Task: estimate the PBEsol result for tetragonal TiW4Ru5 in P4/mmm (+1.6% biaxial strain in the (001) plane).
Answer: calculated E_g 0.00 eV

Q: What does HSE06 give for hexagonal AcCl3 in P63/m?
A: The calculated E_g is 6.38 eV.

Q: What does TPSS give for beta-Y2Si2O7 in C2/m?
A: The calculated E_g is 5.13 eV.

Q: What does HSE03 give for tetragonal KGaF4 in I-4m2?
A: The calculated E_g is 7.24 eV.

Task: estimate the PBE result for rhombohedral In3GaO6 in R3 (+3% shear strain between [11-20] and [0001]).
Answer: calculated E_g 1.12 eV

Q: What does PBE give for trigonal Ga2AlSbAs2 in P3m1 (-3% uniaxial strain along [11-20])?
A: The calculated E_g is 0.00 eV.

Task: estimate the PBE result for monoclinic In5GaSb6 in C2/m.
Answer: calculated E_g 0.00 eV

Task: estimate the HSE06 result for orthorhombic Zn3SeTe2 in Imm2.
Answer: calculated E_g 2.12 eV

Q: What does HSE06 give for InAlAsSb in Pmm2 (-0.75% biaxial strain in the (100) plane)?
A: The calculated E_g is 0.82 eV.

Q: What does HSE06 give for tetragonal Hf2ZrTiO8 in P-42m?
A: The calculated E_g is 5.20 eV.

Q: What does PBE+D3(BJ) give for hexagonal InAs in P63/mmc?
A: The calculated E_g is 0.00 eV.
Experimentally, InAs (F-43m) has a band gap of 0.35 eV (bulk).

Task: estimate the PBE+D3 result for hexagonal GeO2.
Answer: calculated E_g 3.44 eV
Experiment gives GeO2 (P3221) a band gap of 6.6 eV (hexagonal, quartz type).

Task: estimate the PBEsol result for MgZn5O6 in Cm (-3% uniaxial strain along [100], other dimensions held).
Answer: calculated E_g 1.12 eV

Q: What does PBE+D3(BJ) give for Mo3ReS8 in Pmm2 (-1% uniaxial strain along [100])?
A: The calculated E_g is 0.00 eV.

Q: What does mBJ give for orthorhombic BiGaS2Te in Imm2?
A: The calculated E_g is 1.55 eV.

Q: What does PBE give for orthorhombic TiV2W3N6 in Imm2 (-1.5% uniaxial strain along [001])?
A: The calculated E_g is 0.00 eV.

Task: estimate the PBEsol result for hexagonal CuScO2 in P63/mmc (on the lattice of CuGaO2).
Answer: calculated E_g 1.99 eV
As measured, unstrained CuScO2 (phase not stated) has an optical gap of 3.3 eV.

Task: estimate the HSE06@PBE result for monoclinic Ga3AlP3As in Cm.
Answer: calculated E_g 2.09 eV

Task: estimate the GFN1-xTB (tight binding) result for trigonal WMoS3Se in P3m1.
Answer: calculated E_g 1.29 eV

Task: estimate the GW (G₀W₀@PBEsol) result for monoclinic InGaP2 in Cm (at 2 GPa).
Answer: calculated E_g 1.90 eV
Experimentally, InGaP2 (phase not stated) at ambient pressure has a band gap of 1.86 eV (lattice-matched to GaAs; varies with ordering).

Task: estimate the PBE0 result for rhombohedral Li2ZrTeO6 in R3 (+1.6% biaxial strain in the (0001) plane).
Answer: calculated E_g 5.23 eV
Experimentally, unstrained Li2ZrTeO6 (R3) has a band gap of 4.08 eV.

Q: What does rVV10 give for tetragonal Pb3MgO4 in P4/mmm?
A: The calculated E_g is 0.00 eV.

Task: estimate the PBEsol result for SnGe4Si in Imm2 (+2% biaxial strain in the (001) plane).
Answer: calculated E_g 0.00 eV

Task: estimate the LDA result for tetragonal Fe3Co2Pd in P4/mmm.
Answer: calculated E_g 0.00 eV